Simulation summary

HSE06 predicts that La5 O12 Y3 [P3m1] has a theoretical band gap of 5.4 eV.
r2SCAN gives Ca2 Pd6 Y7 [R3] a theoretical band gap of 0.0 eV.
r2SCAN+rVV10 predicts that BiZn6InSn4O6 [Cm] has a theoretical band gap of 0.0 eV.
r2SCAN gives B2 Nb1 [P-3m1] a theoretical band gap of 0.0 eV. In the lab, B2 Nb1 (P6/mmm) shows a band gap of 0 eV (a metal, no gap).
HSE06 predicts that I6 In6 Pb11 Sn1 Te12 [Cm] has a theoretical band gap of 0.4 eV.
HSE06 predicts that Cd1 N6 Sn3 Zn2 [I-4] has a theoretical band gap of 1.0 eV.
HSE06 predicts that Ag1 I1 O4 [I41/a] has a theoretical band gap of 1.7 eV. When Ag1 I1 O4 (I41/a) is measured, the band gap is 1.69 eV (direct).
r2SCAN predicts that Ag8 In3 O6 [P-3] has a theoretical band gap of 0.0 eV.
HSE06 predicts that α-quartz-type FePO4 has a theoretical band gap of 4.2 eV.
HSE06 gives Li10 Ni9 O24 Ta4 [P1] a theoretical band gap of 5.0 eV.
HSE06 gives Hg1 Na2 Te1 [Fm-3m] a theoretical band gap of 1.1 eV.
HSE06 predicts that O4 Sb1 Ta1 [Pnna] has a theoretical band gap of 4.2 eV. As measured, O4 Sb1 Ta1 (phase not stated) has a band gap of 3.7 eV (powder).
HSE06 gives monoclinic LaTaO4 a theoretical band gap of 5.0 eV.
r2SCAN gives B3 Cr1 Ni1 [Cmcm] a theoretical band gap of 0.0 eV.
HSE06 gives ZnSiO3 ilmenite a theoretical band gap of 5.9 eV.
r2SCAN+rVV10 predicts that Ba1 Te4 Y2 [Pnma] has a theoretical band gap of 1.1 eV.
HSE06 gives Ag1 As1 Ba2 Hf1 O3 [P4/nmm] a theoretical band gap of 0.4 eV.
r2SCAN gives C3 Sb1 Sc1 Zr3 [P63mc] a theoretical band gap of 0.0 eV.
HSE06 gives Cl2 Cs2 I2 Mg1 [I4/mmm] a theoretical band gap of 4.5 eV.
evGW0 gives Y2AuAlO5 [P-6m2] a theoretical band gap of 4.6 eV.
HSE06+D3 predicts that As4 Ni1 Si2 Sn1 [I-42m] has a theoretical band gap of 0.0 eV.
r2SCAN+rVV10 predicts that Au1 Br18 Cs6 Pb5 [P-1] has a theoretical band gap of 0.0 eV.
HSE06 gives Al1 Be1 H1 O3 [R3m] a theoretical band gap of 8.4 eV.
HSE06 gives Al1 Gd7 O32 Ta1 V7 [Fmm2] a theoretical band gap of 4.0 eV.